In experiments on BaPd2As2 (P4/mmm), the band gap is 0 eV (a metal, no gap). CeMg2Si2-type BaPd2As2 was studied in MS2, where its calculated band gap equals 0.00 eV.

Within GW (G0W0@PBE), delafossite CuAlO2 (R-3m) is found to have a calculated band gap of 3.16 eV.